Simulation summary

PBEsol run on GeCu2O4 (C2/c), -0.5% biaxial strain in the (110) plane (remark: doubtful: it relaxed to a cell whose proportions differ from the given one's by over 8%) finished: magnetic moment = 0.00 μB/atom
HSE06 run on Cs2MgCoAg2S4 (C222) finished: density = 4.176 g/cm³, mean distance to the nearest neighbour = 2.625 Å, lattice constant a = 6.134 Å, lattice constant b = 14.22 Å, lattice constant c = 6.319 Å, mean distance from the Co site to its 4 nearest neighbours = 2.375 Å
PET-OMat-S (machine-learned potential) run on Ag3SiTe4 (I-42m) finished: shear modulus (Hill average) = 10.18 GPa, Young's modulus (Hill average) = 28.24 GPa, elastic constant C11 = 49.53 GPa, elastic constant C12 = 37.59 GPa, elastic constant C13 = 37.20 GPa, elastic constant C33 = 51.63 GPa
PBEsol run on AuSO₄ (gold(II) sulfate) (I4̄, No. 82) finished: formation energy = -0.82 eV/atom
r²SCAN+D3(BJ) run on C2H3AuClN (P21/m), at 2 GPa finished: lowest optical phonon at the zone centre (negative if imaginary) = 28.98 cm⁻¹
PBEsol run on Cs1 O4 P1 Rb2 (I4̄2m, No. 121) (remark: doubtful: two programs disagree under PBEsol) finished: hole mass (harmonic mean over directions) = 3.808 m_e
r2SCAN run on Cu2ZnGa2S5 (Cm) finished: calculated band gap = 0.83 eV
r2SCAN run on Al2 Ir4 Mo1 W1 (P4/mmm, No. 123) finished: formation energy = -0.69 eV/atom
WC run on Co1 V1 (Pm3̄m, No. 221) finished: magnetic moment = 0.91 μB/atom
WC run on nickel orthosilicate spinel, [111] axis strained uniaxially by -1.5% finished: largest spin moment on one atom = 1.594 μB [measured: unstrained Ni2SiO4 (Pnma): ordered moment 2.08 μB (for Ni, 2 K, neutron powder diffraction)]
r2SCAN run on RbRuO3 (R-3m) finished: volume = 15.3 Å³/atom
MACE-MPA-0 (machine-learned potential) run on Co1 Ni1 Pd2 (P6̄m2, No. 187) finished: elastic constant C44 = 58.55 GPa, Poisson's ratio (Hill average) = 0.319, longitudinal speed of sound in a polycrystal = 5.042 km/s, transverse speed of sound in a polycrystal = 2.600 km/s, elastic Debye temperature = 364.7 K
r2SCAN run on orthorhombic lanthanum lutetium oxide, -3.6% equibiaxial strain in (100), other strain components zero finished: calculated smallest direct gap = 4.642 eV [measured: unstrained LaLuO3 (perovskite, Pnma): optical gap 5.6 eV]
HSE06 run on rocksalt uranium arsenide finished: magnetic moment = 1.44 μB/atom
r2SCAN run on Pt1 Sn4 (Ccce, No. 68) (remark: doubtful: the k-mesh, or the interpolation on it, may be too coarse) finished: lattice constant a = 6.460 Å, lattice constant b = 11.46 Å, lattice constant c = 6.459 Å [measured: a = 6.404, b = 11.309, c = 6.365 Å (single crystal, 100 K, single-crystal X-ray diffraction, on the paper's own axes)]
rev-vdW-DF2 run on N2 O1 S3 (Cc, No. 9) (remark: doubtful) finished: electron effective mass = 7.24 m_e
RPA@r²SCAN run on Bi1 O3 Ru1 (Pm3̄m, No. 221) finished: formation energy = -0.77 eV/atom
HSE06 run on monoclinic Cu2SiS3 (Cc) finished: calculated band gap = 2.53 eV [measured: band gap 2.56 eV (powder)]
r2SCAN run on Al11 Ti5 (P4mm, No. 99), [110] axis strained uniaxially by +1.2% finished: calculated band gap = 0.00 eV
PBEsol run on As4 Ba2 Cr4 N1 (Pmmm, No. 47), (100)-layered antiferromagnetic order finished: density of states within about 0.4 eV of the Fermi level = 0.602 states/eV per atom, spin polarisation near the Fermi level = 9.33 %, largest spin moment on one atom = 2.556 μB, energy relative to the ferromagnetic start = -44.27 meV per Cr atom
rev-vdW-DF2 run on Bi2S2Te (Immm) finished: lowest optical phonon at the zone centre (negative if imaginary) = -39.95 cm⁻¹
HSE06 run on Co4 Fe2 Mn1 Pt2 (P3m1, No. 156), under biaxial strain of +1% in the (0001) plane (remark: doubtful: the cells may be in different spin or electronic states, so their differences needn't come from the stated change) finished: density of states within about 0.2 eV of the Fermi level = 0.310 states/eV per atom, spin polarisation near the Fermi level = -20.51 %, largest spin moment on one atom = 3.720 μB
HSE06 run on In1 O3 V1 (P6₃/mmc, No. 194) finished: largest spin moment on one atom = 1.921 μB
LAK run on Mg3 Pt3 Zn2 (Immm, No. 71) finished: calculated band gap = 0.00 eV